Simulation summary

Calculations on the Al-In compound Al$_{3}$In (Pm$\bar{3}$m, cubic) with PBE yield a volume per atom of 19.3 A^3/atom. With PBE, we obtain for the (001) facet of PtSnS (platinum tin sulfide) (P2$_{1}$3, cubic) (12.2 Å slab) a work function Φ of 4.49 eV. Calculations on $\mathrm{P_{Ge}}$ (site 4 of 7) in SnGe$_{7}$Si$_{2}$ (Cm, monoclinic) (site fraction 1/21) with PET-MAD-S 1.6 (machine-learned potential) yield an energy of substitution of 0.46 eV. With MACE-MPA-0 (machine-learned potential), we obtain for the (11-20) surface of SnP (P-3m1) (4.2 Å film) an E$_{surf}$ of 0.40 J m⁻². Calculations on a nanosheet of Bi$_{2}$InSbS$_{2}$Te$_{4}$ with r²SCAN yield a cell parameter a of 4.190 Å, a b-axis length of 7.409 Å and a thickness between the outermost atoms of 6.861 Å. With PBEsol, we obtain for $\mathrm{Va_{Ti}}$[0] in TiHfCN (R3m, rhombohedral) (periodic cell with 28 atoms) a D(E) averaged from about 0.4 eV below to about 0.4 eV above E$_{F}$ of 0.203 states/eV per atom. With PBE, we obtain for the (100) surface of Ag3Sb (Pmmn) (4.8 Å film) a D(E) averaged from about 0.2 eV below to about 0.2 eV above E$_{F}$ of 0.190 states/eV per atom. Calculations on the (110) surface of orthorhombic tridymite (SiO2) (C2221) (13.1 Å film) with PBEsol yield an average nearest-neighbour interatomic distance of 1.589 Å, a vertical distance between the film's topmost and bottommost nuclei of 11.54 Å and a shortest interatomic contact of 1.533 Å. With PBE, we obtain for K$_{4}$NaCl$_{5}$ (potassium sodium chloride) (R$\bar{3}$m, rhombohedral) a cell parameter a of 4.406 Å, a c-axis length of 54.32 Å, a density ρ of 1.946 g/cm3, an average nearest-neighbour interatomic distance of 3.104 Å and a shortest interatomic contact of 2.965 Å. With r²SCAN, we obtain for $\mathrm{Sn_{i}}$[0] in Sn$_{2}$CGe (P$\bar{4}$m2, tetragonal) (periodic cell with 32 atoms) a D(E) averaged from about 0.4 eV below to about 0.4 eV above E$_{F}$ of 0.168 states/eV per atom. Calculations on the (100) facet of LaCo$_{2}$B$_{2}$ (lanthanum cobalt boride) (I4/mmm, tetragonal) (5.3 Å slab) with vdW-DF2 yield a calculated E$_{g}$ of 0.00 eV. Measurements on bulk LaCo2B2 (I4/mmm) find a band gap of 0 eV (metallic, no gap). With PBE, we obtain for O substituting for Cl (site 3 of 3) in Rb3Mn2Cl7 (I4/mmm) (7.14% O) a cell parameter a of 5.148 Å, a c-axis length of 25.00 Å, a mean dopant–neighbour distance over the 2 closest atoms of 1.880 Å and a relative change in volume per atom of -4.215 %. Calculations on $\mathrm{H_{i}}$[0] in Ir$_{3}$SnO$_{8}$ (iridium tin oxide) (P2/m, monoclinic) (24-atom supercell, elemental reference states) with MACE-MPA-0 (machine-learned potential) yield a formation energy E$_{f}$ of -0.24 eV. Calculations on the (010) facet of In$_{2}$GaAs$_{2}$Sb (Cm, monoclinic) (8.6 Å slab) with HSE06 yield an E$_{vac}$ − E$_{VBM}$ of 5.14 eV. Calculations on $\mathrm{Ga_{Sn}}$ (site 1 of 3) in Sn$_{3}$GeO$_{8}$ (Pmmm, orthorhombic) (site fraction 1/6) with PBEsol yield an energy of substitution of 1.50 eV. Calculations on Hg2SeTe (P3m1) with PET-OMAD-S (machine-learned potential) yield a volume per atom of 31.7 A^3/atom. Calculations on $\mathrm{Co_{Ni}}$ in half-Heusler TiNiSi (x_Co = 25%) with rev-vdW-DF2 yield a calculated widest gap in the density of states around E$_{F}$ of 0.709 eV and a calculated energy separation between the highest filled and lowest empty states of 0.000 eV. Calculations on $\mathrm{P_{O}}$ (site 5 of 5) in monoclinic yttria (C2/m, monoclinic) (site fraction 1/18) with PBE yield a total magnetic moment per cell of 1 μ_B and a largest atomic spin magnetic moment of 0.424 μ_B. Calculations on a nanosheet of ZrSnS$_{4}$ (zirconium tin sulfide) (C2/m, monoclinic) (1 ML) with PBE+D3(BJ) yield an average nearest-neighbour interatomic distance of 2.558 Å, a thickness between the outermost atoms of 2.951 Å, a cell parameter a of 3.641 Å and a b-axis length of 6.387 Å. Calculations on a nanosheet of PbSnBr$_{6}$ (lead tin bromide) (R3, rhombohedral) (2L) with PBE (remark: doubtful) yield an E$_{vac}$ − E$_{VBM}$ of 6.98 eV. Calculations on the (11-20) surface of HgZn4S5 (R3m) (5.8 Å film) with PBEsol yield an electron affinity of 3.99 eV. Calculations on fluorite-type cobalt disilicide with LDA yield a D(E) averaged from about 0.4 eV below to about 0.4 eV above E$_{F}$ of 0.337 states/eV per atom. With HSE06, we obtain for a 2D slab of BiIr2NbS8 (Pmn2_1, orthorhombic) (2 layers thick) an E$_{vac}$ − E$_{VBM}$ of 6.13 eV. With LDA, we obtain for the (10$\bar{1}$0) facet of MgCd$_{2}$O$_{3}$ (magnesium cadmium oxide) (P$\bar{3}$m1, trigonal) (11.2 Å slab) a calculated E$_{g}$ of 0.00 eV. With PBE, we obtain for Sn$_{3}$Ge$_{4}$Si$_{3}$ (Cm, monoclinic) a formation energy of 0.09 eV per atom. With r²SCAN, we obtain for $\mathrm{Se_{N}}$ in Zr$_{2}$CN (R$\bar{3}$m, rhombohedral) (site fraction 1/7) a D(E) averaged from about 0.4 eV below to about 0.4 eV above E$_{F}$ of 0.258 states/eV per atom. With LDA+SOC, we obtain for GeSb2STe3 (R3m) a calculated E$_{g}$ of 0.00 eV. Calculations on the (10$\bar{1}$0) facet of MnPtTe$_{2}$ (manganese platinum telluride) (P$\bar{3}$m1, trigonal) (14.8 Å slab) with PBE yield a work function Φ of 4.65 eV. Calculations on the (11$\bar{2}$0) facet of NbGaC$_{2}$ (niobium gallium carbide) (P$\bar{3}$m1, trigonal) (5.3 Å slab) with PBEsol yield an average nearest-neighbour interatomic distance of 2.008 Å, a vertical distance between the film's topmost and bottommost nuclei of 3.648 Å and a shortest interatomic contact of 1.966 Å. Calculations on a neutral Ta-on-Nb antisite (site 2 of 2) in TaNbN2 (Cm) (24-atom cell) with r²SCAN yield a D(E) averaged from about 0.4 eV below to about 0.4 eV above E$_{F}$ of 0.062 states/eV per atom. With r²SCAN+D3(BJ), we obtain for antimony(III) telluride (Pnma, orthorhombic) (remark: doubtful: it includes the strain energy of another functional's geometry) a formation energy of -0.09 eV per atom. As measured, Sb2Te3 (rhombohedral, R-3m) has a formation enthalpy of -56.5 kJ/mol, or -0.117 eV/atom (298 K). With LDA, we obtain for AlIn$_{2}$Ga$_{5}$As$_{8}$ (aluminum indium gallium arsenide) (Cm, monoclinic) an excess enthalpy over a mechanical mixture of Cm In$_{3}$Ga$_{5}$As$_{8}$ and Cm Al$_{3}$Ga$_{5}$As$_{8}$ of 4.982 meV atom⁻¹.